Calculated properties

Al4As4SZn in R3m, No. 160 (ε_biax = -1.2% in the (0001) plane) was studied in r²SCAN, where its volume equals 21.9 Å³/atom.

Within GGA-PBEsol, Ba2Br6KTl in R3, No. 146 is found to have a volume of 41.1 Å³/atom.

C28H12F4N4O2S2 in P-1, No. 2 was studied in r²SCAN+D3(BJ), where its volume equals 10.9 Å³/atom. Measurements on C28H12F4N4O2S2 (P-1) find a volume of 11.58 Å³/atom (298 K, diffraction).

Within HSE, Ga2O4Zn spinel (-0.8% [001] uniaxial strain) is found to have a mean electron effective mass of 0.27 m_e.

Within HSE, GeO2 in C2/m, No. 12 (+1% [001] uniaxial strain) is found to have a mean electron effective mass of 0.49 m_e.

Within r²SCAN, C5Si2TiV2 in P3m1, No. 156 (ε_biax = -0.5% in the (0001) plane) (remark: doubtful: the average over energy may be far from the value at the Fermi level itself, and can even change the other way) is found to have a density of states within about 0.2 eV of the Fermi level of 0.402 states/eV per atom.

Co4Cu3Ni in R-3m, No. 166 (external pressure of 5 GPa) was studied in GGA-PBEsol, where its net magnetic moment equals 0.85 μB/atom.

Within r²SCAN+rVV10, FeGaIrNi in F-43m, No. 216 is found to have a volume of 12.7 Å³/atom.

C8H5NiS5 in P2_1, No. 4 (external pressure of 6 GPa) was studied in r²SCAN+D3(BJ), where its volume equals 11.1 Å³/atom. In experiments on C8H5NiS5 (P21) at ambient pressure, the volume is 14.36 Å³/atom (293 K, diffraction).

Ga2Al2Se3S in P3m1 (at 3 GPa) was studied in GLLB-SC, where its calculated smallest direct gap equals 2.393 eV.

Within MACE-MPA-0 (machine-learned potential), O7P2Pb2 in C2/m, No. 12 is found to have a formation energy of -2.11 eV/atom.

CoNi5 in Cmmm, No. 65 was studied in GGA-PBEsol, where its volume equals 10.4 Å³/atom.

Se8SnTa2Ti in P2/m, No. 10 was studied in r²SCAN+rVV10, where its volume equals 23.6 Å³/atom.

Ca2Ni3CuSiGe in P3m1 was studied in LDA, where its volume equals 16.5 Å³/atom.

CoCu6Ni in P-6m2, No. 187 was studied in v2-sregTM, where its density of states within about 0.2 eV of the Fermi level equals 0.501 states/eV per atom, its spin polarisation near the Fermi level equals -17.70 % and its largest spin moment on one atom equals 1.687 μB.

AsBiW in I4/mmm, No. 139 was studied in r²SCAN+rVV10, where its density equals 11.51 g/cm³, its mean distance to the nearest neighbour equals 2.809 Å, its lattice constant a equals 3.225 Å, its lattice constant c equals 25.97 Å and its mean distance from the As site to its 9 nearest neighbours equals 2.941 Å.

CdNbF6 in Fm-3m was studied in GGA-PBEsol, where its formation energy equals -2.62 eV/atom.

Mg2HfTiN4 in P-1 (P-1 order) was studied in HSE, where its density equals 6.612 g/cm³, its lattice constant a equals 6.169 Å, its lattice constant b equals 6.175 Å and its lattice constant c equals 6.900 Å.

AgAl4Cu2Ir in P3m1, No. 156 was studied in mBEEF, where its density of states within about 0.2 eV of the Fermi level equals 0.229 states/eV per atom.

Within GGA-PBEsol, CoFePt in P6_3/mmc, No. 194 (external pressure of 1.5 GPa) is found to have a lattice constant a of 4.074 Å, a lattice constant c of 5.166 Å, a density of 13.86 g/cm³, a mean distance to the nearest neighbour of 2.429 Å, a shortest distance from Fe to its first shell of neighbours of 2.352 Å and a longest distance from Fe to its first shell of neighbours of 2.683 Å.

Ag2MgSc in P4/mmm, No. 123 (at the lattice parameters of MgYAg2) was studied in HSE, where its density of states within about 0.2 eV of the Fermi level equals 0.509 states/eV per atom and its mean Fermi velocity equals 6.046 10⁵ m/s.

CrVO4-type InO4V (external pressure of 5 GPa) was studied in PBEsol+DMFT, where its largest lasting moment of a d shell in the paramagnet equals 0.020 μB and its largest instantaneous moment of a d shell equals 1.477 μB.

Within GGA-PBEsol, Co2Pt in Fd-3m, No. 227 (parallel (FM) spin order) is found to have a density of states within about 0.2 eV of the Fermi level of 1.427 states/eV per atom, a spin polarisation near the Fermi level of -82.69 % and a largest spin moment on one atom of 1.753 μB.

Be3Hg2SSe4 in R3m, No. 160 was studied in HSE, where its density equals 6.150 g/cm³, its mean distance to the nearest neighbour equals 2.293 Å, its lattice constant a equals 3.857 Å, its lattice constant c equals 48.80 Å and its mean distance from the Be site to its 4 nearest neighbours equals 2.288 Å.

Within GGA-PBEsol, La2GaTe in Cmcm (remark: without LO-TO splitting) is found to have a highest zone-center phonon frequency of 161 cm-1.

Co2CuO4Pt in P2/m, No. 10 was studied in SCAN (remark: doubtful: it includes the strain energy of another functional's geometry), where its formation energy equals -1.22 eV/atom.

Ag2NiPd9 in P4/mmm, No. 123 was studied in PBEsol+SOC (remark: doubtful: the k-mesh, or the interpolation on it, may be too coarse), where its net magnetic moment equals 0.13 μB/atom.

Within PET-MAD-S 1.6+D3(BJ) (machine-learned potential), Br2ILi in P6_3/mmc, No. 194 (remark: without LO-TO splitting) is found to have a highest zone-center phonon frequency of 257 cm-1.

HfIr8Mg3 in P3m1, No. 156 (at the lattice parameters of Mg3HfCo8) was studied in r²SCAN, where its density of states within about 0.4 eV of the Fermi level equals 0.405 states/eV per atom.

Within HSEsol, CH3Br in P21/c (on the lattice of CH3Cl) is found to have a mean electron effective mass of 2.35 m_e.

O8PbSe2Tl2 in R-3m, No. 166 was studied in HSE, where its formation energy equals -0.87 eV/atom.

Mg2SSe3Zn2 in R3m, No. 160 was studied in MS-PBEl (remark: doubtful: it includes the strain energy of another functional's geometry), where its formation energy equals -0.97 eV/atom.